DFT results

compound & symmetry & case & measured & method & remark & result \\
\hline
Hg1 Mg2 S3 & Fdd2, #43 & (010) slab, 18.2 Å thick film & - & HSE06 & - & computed minimum vertical band gap 2.948 eV \\
ordered Cs$_{0.5}$K$_{0.5}$NaTe & P$\bar{3}$m1, #164 & - & - & HSE06 & - & computed minimum vertical band gap 2.729 eV \\
Al1 Ba2 P1 Si1 & P2$_1$/m, #11 & (010) slab, 17.3 Å thick film & - & LDA & - & computed minimum vertical band gap 0.319 eV \\
Ba1 Br6 Ca2 & P$\bar{3}$1m, #162 & (11$\bar{2}$0) slab, 7.4 Å thick film & - & HSE06 & - & computed minimum vertical band gap 5.531 eV \\
Br1 F2 Na1 Sn1 & P2$_1$/m, #11 & (010) slab, 4.0 Å thick film & - & LDA & - & computed minimum vertical band gap 4.018 eV \\
Hg3 S2 Se1 & Cmc2$_1$, #36 & (010) slab, 3.6 Å thick film & - & HISS+SOC & - & computed minimum vertical band gap 2.008 eV \\
SrNiH6 & R-3m & (11-20) surface, 4.7 Å film & - & HSEsol+SOC & - & computed minimum vertical band gap 4.411 eV \\
Br3 Cs1 Zn1 & C2/m, #12 & (001) slab, 17.4 Å thick film & - & HSE06 & - & computed minimum vertical band gap 5.192 eV \\
ordered PdSe$_{0.5}$S$_{1.5}$ & Pc, #7 & ultrathin sheet, 3-layer-thick film & - & LDA & doubtful: the gap is so narrow that the bands may be crossed or inverted & computed minimum vertical band gap 0.692 eV \\
RhPoBr & C2/m & - & - & HSE12 & - & computed minimum vertical band gap 1.735 eV \\
Hf3Zr2S4Se6 & Cm & sheet, 1 layer & - & HSE06+D3 & - & computed minimum vertical band gap 1.455 eV \\
ordered Mg$_{0.2}$Cd$_{0.8}$O & I4/mmm, #139 & - & - & HSE03 & - & computed minimum vertical band gap 2.099 eV \\
RbSnCl3 & P21/m & (100) surface, 22.0 Å film & - & HSEsol & - & computed minimum vertical band gap 4.043 eV \\
Mg5 P4 Sr1 & P$\bar{3}$m1, #164 & - & - & r2SCAN+D3(BJ)-ATM & - & computed minimum vertical band gap 2.393 eV \\
Al1 Au1 S2 & P2/c, #13 & (010) slab, 10.6 Å thick film & - & HSE03 & - & computed minimum vertical band gap 2.235 eV \\
ordered AgGaS$_{0.5}$Se$_{1.5}$ & C2, #5 & (100) slab, 16.3 Å thick film & - & r2SCAN+D3(BJ) & - & computed minimum vertical band gap 1.600 eV \\
Ge2 Se2 Sn1 Te1 & Cmc2$_1$, #36 & (010) slab, 9.1 Å thick film & - & PBEsol & - & computed minimum vertical band gap 0.566 eV \\
Na1 Rh1 S2 & P$\bar{3}$m1, #164 & (11$\bar{2}$0) slab, 10.8 Å thick film & - & BEEF-vdW & - & computed minimum vertical band gap 0.324 eV \\
Au2 Se4 Si1 Sr1 & I222, #23 & (100) slab, 6.6 Å thick film & - & r²SCAN & - & computed minimum vertical band gap 2.682 eV \\
YCuSTe & P21/c & (010) surface, 3.7 Å film & - & HSE06 & - & computed minimum vertical band gap 2.637 eV \\
Al2 Bi1 Sb1 & - & thin film exposing the (110) face, ~9 Å thick, outermost Bi replaced by P & - & HISS & - & computed minimum vertical band gap 1.681 eV \\
As1 Ge1 Se1 & C2/m, #12 & ultrathin sheet, 5-layer-thick film & - & r2SCAN+D3(BJ) & - & computed minimum vertical band gap 0.779 eV \\
Cd2 Se3 Zn1 & Imm2, #44 & (010) slab, 12.6 Å thick film & bulk Cd2 Se3 Zn1 (alloy, P63mc): band gap = 1.99 eV (295 K, photoluminescence) & HSE12 & - & computed minimum vertical band gap 2.418 eV \\
Mg2SiO4 & Fddd & (010) surface, 4.7 Å film & bulk Mg2SiO4 (forsterite, Pnma): band gap = 7.8 eV & optB88-vdW & - & computed minimum vertical band gap 3.593 eV \\
Ba2 Nb2 O7 & C2/m, #12 & (110) slab, 6.2 Å thick film & - & HSE06 & - & computed minimum vertical band gap 5.373 eV \\
InAl3BAs5 & R3m & (11-20) surface, 3.9 Å film & - & TASK & - & computed minimum vertical band gap 2.501 eV \\
Cs1 La1 Te2 & R3m, #160 & - & - & r2SCAN+SOC & - & computed minimum vertical band gap 2.347 eV \\
ordered In$_{0.8}$Ga$_{0.2}$P$_{0.2}$Sb$_{0.8}$ & Cm, #8 & (010) slab, 6.7 Å thick film & - & HISS & - & computed minimum vertical band gap 1.215 eV \\
CuAlSe$_2$ (copper aluminum selenide) & P4$_2$/m, #84 & (101) slab, 12.5 Å thick film & bulk CuAlSe2 (I-42d): band gap = 2.6 eV & HSE12 & - & computed minimum vertical band gap 3.578 eV \\
ordered GeS$_{0.5}$Te$_{0.5}$ & Pmc2$_1$, #26 & ultrathin sheet, 1 layer thick & - & r2SCAN+rVV10 & - & computed minimum vertical band gap 1.225 eV \\
GaCl & C2/m & sheet, 2 layers & - & HSE06+D3 & - & computed minimum vertical band gap 1.499 eV; m$_h$* (harmonic average over directions) 0.142 m₀ \\
F6 Hg1 Pb2 & Immm, #71 & (110) slab, 10.0 Å thick film & - & PBEsol & - & computed minimum vertical band gap 2.879 eV \\